Calculated properties

Crystal & Space group & System & Theory & Remark & Calculated minimum direct band gap [eV] & expt. \\
\hline
Zn2PN3 & Cmc21 & +1% uniaxial strain along [100] & PBEsol & - & 3.360 & - \\
orthorhombic Mg1 Se2 Te1 Zn2 & Imm2, orthorhombic & - & LDA & - & 0.967 & - \\
GaAlSb2 & Pmc21 & - & SCAN0 & - & 1.813 & - \\
tetragonal Ag2 I4 Te1 & I4/m, tetragonal & - & SOGGA11-X & - & 4.070 & - \\
monoclinic Cs2 H2 S1 & C2/c, monoclinic & - & HSE06 & - & 3.910 & - \\
V2RuNiSn2 & I-42d & on the lattice of Ta2RuNiSn2 & HSE06 & - & 0.827 & - \\
cubic Au1 Ga1 Ti1 & F-43m, cubic & on the lattice of HfAuGa & DD-PBE0 & - & 0.941 & - \\
rhombohedral Ba4 H1 I1 N2 & R-3m, rhombohedral & +1.5% uniaxial strain along [0001] & WC & - & 1.194 & - \\
monoclinic As4 Cd1 Hg1 Sr4 & Cm, monoclinic & +1% biaxial strain in the (001) plane, other dimensions held & optB88-vdW & - & 0.185 & - \\
rhombohedral Al4 As1 In1 P4 & R3m, rhombohedral & +2% uniaxial strain along [1-100], other dimensions held & DD-RSH-CAM+SOC & - & 2.668 & - \\
HgCd3SeTe3 & P3m1 & - & PBEsol+D3 & doubtful: the gap is so narrow that the bands may be crossed or inverted & 0.084 & - \\
monoclinic Se2 Te1 & C2, monoclinic & -1.6% uniaxial strain along [010] & r2SCAN & - & 1.314 & - \\
tetragonal Ag2 S2 Sr1 & I4/mmm, tetragonal & on the lattice of BaAg2S2 & PBE0 & - & 1.995 & - \\
tetragonal Mg3 O5 Zn2 & I4/mmm, tetragonal & - & LDA & - & 3.211 & - \\
monoclinic Ge2 S1 Te1 & Cm, monoclinic & - & HSE06 & - & 1.076 & - \\
Zn5Se4Te & R3m & - & HSE06 & - & 1.466 & - \\
BiSbSTeSe & Cm & +1% biaxial strain in the (100) plane & r2SCAN+D3(BJ) & - & 0.437 & - \\
trigonal Al3 As1 P2 & P3m1, trigonal & +1.5% biaxial strain in the (0001) plane & HSE06 & - & 3.080 & - \\
rhombohedral Ge1 Se1 Sn1 Te1 & R3m, rhombohedral & at 1 GPa & HSE06 & - & 0.607 & - \\
chalcopyrite MgSiP2 & I-42d & - & PBEsol & - & 1.146 & band gap = 2.34 eV (chalcopyrite, UV-vis-NIR transmittance) \\
Cs4SSe & R-3m & - & ωB97X & - & 6.881 & - \\
orthorhombic Fr1 H1 Ni1 & Cmcm, orthorhombic & on the lattice of FrPdH & HSE06 & doubtful & 0.771 & - \\
rhombohedral Bi1 Na1 Se2 & R-3m, rhombohedral & - & LC-ωPBE & - & 6.093 & - \\
beta-BeO & - & - & r2SCAN0 & - & 10.44 & BeO (P63mc): band gap = 10.6 eV \\
NaPtO6I & P312 & - & evGW@r2SCAN & - & 5.119 & - \\
tetragonal Ag1 Cu2 Sb1 Te4 & I-42m, tetragonal & -1.5% biaxial strain in the (110) plane & HSE06 & doubtful & 0.334 & - \\
Cu3TaS2Te2 & Cmm2 & +3% uniaxial strain along [010] & mTASK & - & 2.203 & - \\
cubic Au1 Ba1 Ca1 Sb1 & F-43m, cubic & - & HSE12s & - & 1.157 & - \\
GaAl2PAs2 & I-4m2 & - & DD-RSH-CAM & - & 2.231 & - \\
orthorhombic Al1 In1 N2 & Pmc2₁, orthorhombic & - & r2SCAN-L & - & 1.502 & Al0.5In0.5N (alloy, wurtzite, P63mc): optical gap = 2.56 eV (film, sputtered on sapphire, degenerate n-type 10^20-10^21 cm-3, Burstein-Moss shifted) \\
CdPtSn2O6 & Cmmm & +0.75% uniaxial strain along [001] & HSE06 & doubtful & 1.483 & - \\
CsBr3 & R-3m & - & HISS & - & 4.049 & - \\